{"compound": "monoclinic NaZnO4", "space_group": "#10", "system": "+1.5% [010] uniaxial strain, lateral dimensions fixed", "method": "PET-OMat-S (machine-learned potential)", "E_strain [meV atom⁻¹]": 0.894, "uniaxial stress (tension positive) [GPa]": 1.639}
{"compound": "3C-GeC", "method": "r2SCAN meta-GGA", "ΔE relative to P3m1 [meV atom⁻¹]": -1.06}
{"compound": "Ag2MnOF4", "space_group": "Cmcm", "method": "PBE+U", "formation enthalpy [eV per atom]": -1.72}
{"compound": "tetragonal ordered W0.5Mo0.5Si2", "space_group": "#123", "system": "+2% axial strain in the [110] direction", "method": "r2SCAN meta-GGA", "density of electronic states g(E) within roughly 0.2 eV on either side of the Fermi level [states/eV per atom]": 0.073}
{"compound": "AgScF4", "space_group": "R-3m", "method": "DFT-LDA", "formation enthalpy [eV per atom]": -3.06}
{"compound": "cubic RbNiF3", "space_group": "#221", "method": "HSE06 hybrid DFT", "magnetic moment per atom [Bohr magnetons per atom]": 0.00, "experiment": "RbNiF3 (6H hexagonal perovskite, P63/mmc): saturation moment per atom = 0.152 μB (4.2 K)"}
{"compound": "orthorhombic BaSnO3", "space_group": "#74", "system": "-0.8% axial strain in the [001] direction", "method": "DFT (PBEsol)", "atomic volume [Å^3/atom]": 14.0, "experiment": "unstrained BaSnO3 (Pm-3m): volume = 13.87 Å³/atom (diffraction)"}
{"compound": "VMnB4", "space_group": "Pmmm", "system": "-2.4% biaxial strain in the (100) plane", "method": "MACE-MPA-0 (machine-learned potential)", "E_strain [meV atom⁻¹]": 15.76, "mean in-plane stress (negative in compression) [GPa]": -14.68}
{"compound": "h-BN", "space_group": "#194", "method": "DFT-LDA", "effective mass of electrons [m₀]": 0.50}
{"compound": "hexagonal ScTaMn4", "space_group": "#187", "system": "+2.4% equibiaxial strain in (0001)", "method": "DFT (PBEsol)", "atomic volume [Å^3/atom]": 13.2}
{"compound": "monoclinic CdMnTe2", "space_group": "#8", "method": "DFT (PBEsol)", "remark": "doubtful", "harmonic average of the effective mass of holes over crystal directions [m₀]": 0.380}
{"compound": "monoclinic ordered In0.75Al0.25N", "space_group": "#12", "system": "+2% axial strain in the [010] direction", "method": "GFN1-xTB (tight binding)", "atomic volume [Å^3/atom]": 13.5}
{"compound": "Heusler FeCo2Ge", "space_group": "Fm-3m", "method": "SCAN", "remark": "doubtful", "density of electronic states g(E) within roughly 0.2 eV on either side of the Fermi level [states/eV per atom]": 0.162, "spin polarization near the Fermi level [%]": 81.96}
{"compound": "monoclinic LuScTa2O8", "space_group": "#8", "system": "-1% axial strain in the [100] direction", "method": "DFT (PBE)", "harmonic average of the effective mass of holes over crystal directions [m₀]": 7.648, "E_strain [meV atom⁻¹]": 0.871, "uniaxial stress (tension positive) [GPa]": -1.750}
{"compound": "β-Sn3N4", "method": "DFT (PBEsol)", "formation enthalpy [eV per atom]": 0.15}
{"compound": "K2ThF6", "space_group": "P-62m", "method": "SevenNet-0 (machine-learned potential)", "Hill shear modulus [GPa]": 17.35, "isotropic Young's modulus in the Voigt–Reuss–Hill (VRH) scheme [GPa]": 45.74, "elastic stiffness c11 [GPa]": 61.63, "elastic stiffness c12 [GPa]": 32.01, "elastic stiffness c13 [GPa]": 20.51, "elastic stiffness c33 [GPa]": 114.3}
{"compound": "trigonal Au4V2O7", "space_group": "#164", "method": "DFT (PBE)", "calculated density [g/cm³]": 8.892, "avg. NN distance rNN [Å]": 1.980, "a [Å]": 5.507, "c [Å]": 7.122, "mean distance between the Au site and its first-shell neighbors [Å]": 2.709}
{"compound": "monoclinic ordered Ge0.5Si0.5O2", "space_group": "#4", "method": "DFT-LDA", "a [Å]": 4.863, "cell length b [Å]": 4.890, "c [Å]": 6.865, "calculated density [g/cm³]": 3.350, "avg. NN distance rNN [Å]": 1.667, "cell angle beta (conventional cell) [degrees]": 90.11}
{"compound": "cubic KLaZrNbO6", "space_group": "#216", "system": "under 10 GPa", "method": "DFT (PBE)", "density of electronic states g(E) within roughly 0.2 eV on either side of the Fermi level [states/eV per atom]": 0.244}
{"compound": "Mn3FePd3Ni", "space_group": "Imm2", "method": "PET-OMat-S (machine-learned potential)", "remark": "not the ground state", "softest optical mode frequency at q = 0 (negative if unstable) [cm-1]": 106.1}
{"compound": "tetragonal TlAgNiF4", "space_group": "#107", "system": "with the lattice vectors of TlNaNiF4", "method": "DFT (PBEsol)", "highest spin moment of any atom [Bohr magnetons]": 1.682}
{"compound": "sulvanite Cu3NbS4", "space_group": "#215", "method": "DFT (PBEsol)", "harmonic average of the effective mass of holes over crystal directions [m₀]": 0.746}
{"compound": "tetragonal ordered Ba0.5Sr0.5RuO3", "space_group": "#123", "method": "r²SCAN+rVV10", "calculated band gap Eg [eV]": 0.00}
{"compound": "cubic ordered CaZr0.5Hf0.5O3", "space_group": "#225", "method": "PBE+rVV10L", "effective mass of electrons [m₀]": 0.51}
{"compound": "tetragonal Co2Au", "space_group": "#139", "method": "DFT-LDA", "magnetic moment per atom [Bohr magnetons per atom]": 1.11}
{"compound": "orthorhombic ScTaCdAs", "space_group": "#59", "method": "r2SCAN meta-GGA", "formation enthalpy [eV per atom]": -0.25}
{"compound": "orthorhombic PdNi6", "space_group": "#71", "method": "PET-OMat-S (machine-learned potential)", "atomic volume [Å^3/atom]": 11.5}
{"compound": "ZnTi2P2Cl2", "space_group": "Cm", "method": "DFT (PBEsol)", "atomic volume [Å^3/atom]": 19.0}
{"compound": "tetragonal Mn2Pd3Ag3", "space_group": "#107", "system": "+1.5% axial strain in the [001] direction", "method": "SevenNet-l3i5 (machine-learned potential)", "atomic volume [Å^3/atom]": 16.2}
{"compound": "trigonal ordered MgS0.5Se0.5", "space_group": "#156", "method": "r2SCAN meta-GGA", "softest optical mode frequency at q = 0 (negative if unstable) [cm-1]": 76.35}
{"compound": "hexagonal SnO2", "space_group": "#180", "method": "rev-vdW-DF2", "calculated minimum direct band gap [eV]": 2.001, "experiment": "SnO2 (P42/mnm): band gap = 3.5 eV (approximate)"}
{"compound": "trigonal AlBP2", "space_group": "#156", "method": "GW (G0W0 from PBE)", "calculated minimum direct band gap [eV]": 2.047}